First-principles data

Within LDA, Cd3Sn5O8 (space group Cm, No. 8) (biaxially strained by -1.2% in the (001) plane) is found to have a calculated minimum direct band gap of 0.699 eV.
GaLaLi2 (space group Fm-3m, No. 225) was studied in MACE-MPA-0 (machine-learned potential), where its lowest q = 0 optical phonon frequency ν_opt (minus sign if imaginary) equals 101.8 cm^-1.
GeSi3 (space group P3m1) (+1% biaxial strain in the (10-10) plane) was studied in Tersoff (force field), where its E_strained − E_unstrained equals 2.377 meV atom⁻¹ and its average in-plane stress (σxx + σyy)/2 (tensile > 0) equals 1.827 GPa.
HgMg5O6 (space group P2/m, No. 10) was studied in MS2, where its electron effective mass m* equals 0.29 mₑ.
Within SevenNet-l3i5 (machine-learned potential), Pb2NaRbBr6 (space group P4/mmm, No. 123) is found to have a heat of formation of -1.21 eV atom⁻¹.
FeI2 (space group P-3m1) was studied in SevenNet-0 (machine-learned potential) (remark: doubtful: it includes the strain energy of another functional's geometry), where its heat of formation equals -0.16 eV atom⁻¹. In the lab, it shows a formation enthalpy of -27 kcal/mol (298 K).
PbMn4Pr3O12 (space group Pm, No. 6) was studied in PBE+U, where its heat of formation equals -2.64 eV atom⁻¹.
spinel In2CdO4 (space group Fd-3m, No. 227) was studied in SevenNet-0+D3(BJ) (machine-learned potential), where its polycrystalline longitudinal sound velocity equals 5.246 km/s, its transverse wave speed cT in a polycrystalline solid equals 2.390 km/s and its elastic-constant Debye temperature TD equals 331.0 K.
baddeleyite TiO2 (sheared by +4.5% between the [001] and [010] axes) was studied in PBE, where its E_strained − E_unstrained equals 2.789 meV atom⁻¹ and its shearing stress equals 1.953 GPa.
SmLaRh2Ni2 (space group Imm2) (on the lattice of SmLaRh2Pt2) was studied in PBE+U, where its N(E) within ~0.2 eV of EF equals 0.717 states/eV per atom, its spin polarization around the Fermi energy equals 15.79 % and its highest spin moment of any atom equals 5.863 Bohr magnetons.
Fe (space group I4/mmm, No. 139) (biaxially strained by -1.2% in the (110) plane) was studied in PBEsol, where its N(E) within ~0.4 eV of EF equals 1.354 states/eV per atom, its highest spin moment of any atom equals 1.171 Bohr magnetons, its E_strained − E_unstrained equals 3.431 meV atom⁻¹ and its average in-plane stress (σxx + σyy)/2 (tensile > 0) equals -3.829 GPa. As measured, unstrained Fe (γ (fcc), Fm-3m) has an ordered moment of 0.7 μB (for Fe, approximate, metastable γ-Fe at low temperature).
Within PBE, SnPbSi2O8 (space group Pmmm) is found to have an orientationally averaged effective hole mass (harmonic average) of 1.496 mₑ.
SnAl2CdO6 (space group P-3m1, No. 164) (ε_biax = +1.5% in the (0001) plane, all other strains zero) was studied in rev-vdW-DF2, where its lowest q = 0 optical phonon frequency ν_opt (minus sign if imaginary) equals 33.50 cm^-1.
Within PBE, Ti2CsP2 (space group I4/mmm, No. 139) is found to have a N(E) within ~0.2 eV of EF of 0.609 states/eV per atom.
Within vdW-DF-cx, Na2PNO6 (space group Pm) (remark: doubtful) is found to have an orientationally averaged effective hole mass (harmonic average) of 7.569 mₑ.
GaC (space group P6_3/mmc, No. 194) was studied in rev-vdW-DF2, where its lowest q = 0 optical phonon frequency ν_opt (minus sign if imaginary) equals -144.9 cm^-1.
Within vdW-DF-cx, CaF2-type Ga2Pt (biaxially strained by +1.6% in the (001) plane) (remark: without LO-TO splitting) is found to have a top zone-centre optical mode of 175 cm^-1.
Within PET-OMat-S (machine-learned potential), MoZr3Hf2N6 (space group Cm, No. 8) is found to have a lowest q = 0 optical phonon frequency ν_opt (minus sign if imaginary) of 128.4 cm^-1.
Within LDA+SOC, MoSSe (space group P-6m2, No. 187) is found to have a calculated minimum direct band gap of 0.829 eV.
MoZrCN (space group P3m1, No. 156) (uniaxially strained by +1.5% along [0001]) was studied in r²SCAN, where its calculated band gap equals 0.00 eV.
Hf2ZrTiO8 (space group I-42m) (+3% biaxial strain in the (001) plane, other dimensions held) was studied in PBE, where its calculated band gap equals 3.16 eV.
Within RPBE+D3, In3Au (space group I4/mmm, No. 139) is found to have a N(E) within ~0.2 eV of EF of 0.412 states/eV per atom and a Fermi velocity averaged over the Fermi surface of 12.78 10⁵ m/s.
SnGaAlCd3O8 (space group Cm, No. 8) (ε_biax = +2% in the (010) plane, all other strains zero) was studied in SCAN (remark: doubtful), where its orientationally averaged effective hole mass (harmonic average) equals 2.629 mₑ.
InGaSSe (space group P3m1) was studied in r²SCAN+D3(BJ)-ATM, where its calculated minimum direct band gap equals 0.959 eV.
Within GFN1-xTB (tight binding), fluorite-type CoSi2 (space group Fm-3m, No. 225) (biaxially strained by +2% in the (001) plane) is found to have a mean atomic volume of 13.9 Å³ per atom. Experiment gives unstrained CoSi2 (Fm-3m) a volume of 12.87 Å³/atom (diffraction).
Within PBE, TaInBa2O6 (space group P4/mmm, No. 123) is found to have an orientationally averaged effective hole mass (harmonic average) of 0.650 mₑ.
Within MACE-MPA-0 (machine-learned potential), Ni5Pd4Fe2Mn (space group Pmm2, No. 25) (biaxially strained by +1.2% in the (100) plane) is found to have an E_strained − E_unstrained of 2.583 meV atom⁻¹ and an average in-plane stress (σxx + σyy)/2 (tensile > 0) of 2.597 GPa.
Ti2SiTe6 (space group C2/m, No. 12) (biaxially strained by +2% in the (001) plane) was studied in PBE+D3(BJ), where its mean atomic volume equals 26.2 Å³ per atom.
TiZrO4 (space group Cm, No. 8) was studied in AM05, where its calculated minimum direct band gap equals 3.009 eV. In the lab, TiZrO4 (alloy, Pbcn) shows a band gap of 3.65 eV (diffuse reflectance at room temperature).
Zr2SrBaO6 (space group P4/mmm, No. 123) was studied in PBE, where its heat of formation equals -3.25 eV atom⁻¹.
WSeTe (space group P-6m2, No. 187) was studied in r²SCAN+rVV10 (remark: doubtful: it includes the strain energy of another functional's geometry), where its heat of formation equals -0.29 eV atom⁻¹.
cubic perovskite CoSrO3 (space group Pm-3m, No. 221) (biaxially strained by -1.6% in the (001) plane) was studied in SCAN, where its magnetization M equals 0.53 μB per atom. When unstrained CoSrO3 (cubic perovskite, Pm-3m) is measured, the saturation moment per atom is 0.5 μB.